Crystal & Symmetry & System & Functional & Atomic volume [Å^3/atom] & expt. \\
\hline
HfSnS4 & C2/m & -1.2% uniaxial strain along [001] & PBE+D3(BJ) & 22.2 & - \\
rock-salt AgBr & Fm-3m & - & r2SCAN & 24.2 & volume 24.04 Å³/atom (diffraction) \\
Rb$_{2}$Ni$_{2}$Ta$_{4}$O$_{13}$ & C2/m & - & PBE+U & 14.4 & - \\
TaW & Cmmm & - & r2SCAN & 16.9 & - \\
TiSi & Cmmm & ε$_{biax}$ = +3% in the (100) plane & PBE & 15.1 & - \\
Ga$_{3}$As$_{2}$Sb & P3m1 & - & LDA & 24.1 & - \\
NbNi$_{3}$ & Pmmn & - & PBEsol & 11.9 & volume 12.44 Å³/atom (diffraction) \\
NbWTi2O8 & Immm & +3% uniaxial strain along [100] & CHGNet 0.3.0 (machine-learned potential) & 11.6 & - \\
Hf3TiNb2N6 & C2/m & - & PET-OMat-S (machine-learned potential) & 11.2 & - \\
wurtzite MgTe & P63mc & -3.6% biaxial strain in the (0001) plane & SevenNet-0+D3(BJ) (machine-learned potential) & 31.6 & unstrained MgTe (P63mc): volume 33.00 Å³/atom (diffraction) \\
Ge5STe4 & I4/mmm & - & PET-OMat-S (machine-learned potential) & 26.0 & - \\
Co$_{3}$NiSi$_{8}$ & R$\bar{3}$m & ε$_{biax}$ = -2% in the (0001) plane & LDA & 12.0 & - \\
In$_{2}$GaAlP$_{4}$ & P$\bar{4}$m2 & ε$_{biax}$ = -0.5% in the (001) plane & PBEsol & 22.6 & - \\
La2HgPbSi2 & Imm2 & - & PBEsol & 25.2 & - \\
antifluorite Mg$_{2}$Si & - & - & PBEsol & 21.2 & volume 21.34 Å³/atom (diffraction) \\
Al$_{2}$AsSb & P$\bar{4}$m2 & - & PET-MAD-S 1.6 (machine-learned potential) & 26.1 & - \\
MgZnO$_{2}$ & P3m1 & ordered, space group P3m1, 17% unlike pairs & MACE-MPA-0 (machine-learned potential) & 12.3 & - \\
RuNiCuAl3 & P3m1 & - & MACE-MPA-0 (machine-learned potential) & 12.9 & - \\
AlSb & F$\bar{4}$3m & - & PBE+D3+SOC & 29.9 & volume 28.86 Å³/atom (diffraction) \\
IrMnS$_{4}$ & P2$_{1}$/c & - & PBEsol & 13.8 & - \\
Hf$_{2}$ZrRuN$_{4}$ & Pmmm & ε$_{biax}$ = -1.6% in the (001) plane & r2SCAN & 11.1 & - \\
InAlO$_{3}$ & Pm$\bar{3}$m & - & r2SCAN & 9.9 & - \\
fcc Ti & - & - & PBEsol & 16.7 & Ti (P63/mmc): volume 17.66 Å³/atom (diffraction) \\
Co$_2$TbP$_2$ & P4/nmm & - & PBE & 13.9 & - \\